At the HSE level, YCoAlGa (Cmc2<sub>1</sub>, orthorhombic) shows a bulk elastic modulus of 98 GPa.

According to MS-PBEl, TiAuAl (P6<sub>3</sub>/mmc, hexagonal) has a density of states N(E) averaged over approximately E<sub>F</sub> ± 0.2 eV of 0.855 states/eV per atom.

At the LC-ωPBE level, La<sub>3</sub>FeO<sub>6</sub> (Cmc2<sub>1</sub>, orthorhombic) shows a computed E<sub>g</sub> of 9.66 eV.

According to DFT-LDA, RuNi<sub>3</sub> (Pm-3m, cubic) has a formation energy of 0.15 eV/atom.

According to PET-OMat-S+D3(BJ) (machine-learned potential), MgSc<sub>2</sub>S<sub>4</sub> (R-3m, rhombohedral) has a formation energy of -1.65 eV/atom.

According to HSE, FeSi2 (Cmce) has a computed lowest direct bandgap of 1.687 eV. Measurements on it find a smallest direct gap of 0.83 eV.

According to r²SCAN, BaAu<sub>2</sub>P<sub>2</sub> (I4/mmm, tetragonal) has a density of 9.267 g/cm3, a mean distance to the closest neighbouring atom of 2.648 Å, a lattice parameter along the a axis of 4.648 Å and an average of the 4 shortest interatomic distances from the Au site of 2.681 Å.

At the r²SCAN level, CsMnBr<sub>3</sub> (Pm-3m, cubic) shows a volume per atom of 31.3 A^3/atom. When CsMnBr3 (P63/mmc) is measured, the volume is 32.76 Å³/atom (diffraction).

At the GGA-PBEsol level, NaCuIn<sub>2</sub>Se<sub>4</sub> (I-42m, tetragonal) shows a volume per atom of 26.9 A^3/atom.

According to HSE06+D3(BJ), C26H12F6P2S4 (P-1) (remark: doubtful: it includes the strain energy of another functional's geometry) has a formation energy of -0.20 eV/atom.

According to MACE-MPA-0 (machine-learned potential), Ta2W3 (R-3m) (-3% uniaxial strain along [0001]) has a volume per atom of 16.7 A^3/atom.

At the HSE level, AlB<sub>3</sub>As<sub>4</sub> (R3m, rhombohedral) (uniaxial strain ∥ [1-100]: +2%) shows a computed E<sub>g</sub> of 0.67 eV.

At the PET-OMat-S (machine-learned potential) level, LaGeBi<sub>2</sub> (P4/mmm, tetragonal) shows an elastic constant C<sub>44</sub> of 21.49 GPa, a polycrystalline Poisson's ratio ν (Hill average) of 0.348, a longitudinal acoustic velocity (polycrystalline average) of 3.035 km/s, a transverse elastic wave velocity in the polycrystal of 1.466 km/s and a Debye temperature (elastic) of 160.3 K.

At the SevenNet-0 (machine-learned potential) level, NbZn2Co (P4/mmm) shows a softest optical mode frequency at q = 0 (negative if unstable) of 68.71 cm^-1.

At the DFT-LDA level, Ta2WVS8 (Imm2, no. 44) (at 0.5 GPa) shows a density of states N(E) averaged over approximately E<sub>F</sub> ± 0.4 eV of 0.562 states/eV per atom.

At the GGA-PBEsol level, NiAs-type TiS shows a volume per atom of 14.3 A^3/atom. Measurements on it find a volume of 15.18 Å³/atom (diffraction).

According to AM05, MoMnAs (P4<sub>2</sub>/mmc, tetragonal) (remark: doubtful: it includes the strain energy of another functional's geometry) has an energy per atom referenced to the F-43m atomic arrangement of 195.5 meV per atom.

At the r²SCAN level, SrGeH<sub>6</sub> (Fm-3m, cubic) shows a computed lowest direct bandgap of 2.278 eV.

At the GGA-PBEsol level, Fe<sub>3</sub>B (Pnma, orthorhombic) ((010) in-plane biaxial strain of -1%) shows a density of states N(E) averaged over approximately E<sub>F</sub> ± 0.4 eV of 1.020 states/eV per atom, a near-E<sub>F</sub> spin polarization of 11.60 %, a largest single-site spin moment (m<sub>max</sub>) of 2.023 μB, an energy relative to the unstrained structure of 2.041 meV per atom and an average in-plane stress (tensile positive) of -3.687 GPa.

According to MACE-MPA-0 (machine-learned potential), W<sub>3</sub>MoGe<sub>2</sub>Si<sub>6</sub> (Pm, monoclinic) (uniaxial strain ∥ [010]: +2%) has an energy relative to the unstrained structure of 8.471 meV per atom and a uniaxial tensile stress (negative in compression) of 9.617 GPa.

According to HSE, La<sub>2</sub>AgAuSn<sub>4</sub> (Amm2, orthorhombic) has a softest optical mode frequency at q = 0 (negative if unstable) of 34.41 cm^-1.

According to MS2, Nb<sub>3</sub>Al<sub>2</sub> (P4/mbm, tetragonal) (under 20 GPa) has a density of states N(E) averaged over approximately E<sub>F</sub> ± 0.2 eV of 0.358 states/eV per atom.

At the r²SCAN level, VCo<sub>3</sub>Ni<sub>2</sub> (C2/m, monoclinic) (remark: doubtful) shows a computed E<sub>g</sub> of 0.00 eV.

At the TASK level, Co3Pd5 (P4/mmm) shows a net magnetic moment μ of 1.00 μB/atom.

At the r²SCAN level, CuIn<sub>6</sub>Sb<sub>2</sub> (P-62m, hexagonal) shows a lattice parameter along the a axis of 7.848 Å, a unit-cell parameter c of 4.305 Å, a density of 7.203 g/cm3 and a mean distance to the closest neighbouring atom of 2.919 Å.

At the DD-r2SCANH level, ordered Cs<sub>0.5</sub>Na<sub>1.5</sub>S (P-4m2, tetragonal) shows a computed lowest direct bandgap of 4.144 eV.

At the r²SCAN level, CsAuHgO<sub>2</sub> (Cmme, orthorhombic) shows a density of 8.312 g/cm3, a mean distance to the closest neighbouring atom of 2.290 Å, a lattice parameter along the a axis of 6.750 Å, a cell parameter along the b axis of 13.16 Å, a unit-cell parameter c of 5.058 Å and an average distance from the O site to its first coordination shell of 2.037 Å.

At the r²SCAN level, Au5AgSb (P4/mmm) (-1.5% biaxial strain in the (100) plane) shows a density of states N(E) averaged over approximately E<sub>F</sub> ± 0.2 eV of 0.377 states/eV per atom, an energy relative to the unstrained structure of 2.082 meV per atom and an average in-plane stress (tensile positive) of -1.083 GPa.

At the LDA (VWN) level, TiTaFeCo (F-43m) (-2% biaxial strain in the (001) plane) shows a net magnetic moment μ of 0.18 μB/atom.

According to MS0, Sr2BiTaO6 (Fm-3m) has a formation energy of -2.55 eV/atom.

At the HSE level, wurtzite-stannite Cu<sub>2</sub>CdGeS<sub>4</sub> (Pmn2<sub>1</sub>, orthorhombic) (uniaxial strain ∥ [001]: -1.6%) shows a volume per atom of 20.0 A^3/atom. When unstrained Cu2CdGeS4 (Pmn21) is measured, the volume is 19.85 Å³/atom (diffraction).

According to HSE, ZrMo<sub>3</sub>V<sub>2</sub>N<sub>6</sub> (P3m1, trigonal) has a computed E<sub>g</sub> of 0.00 eV.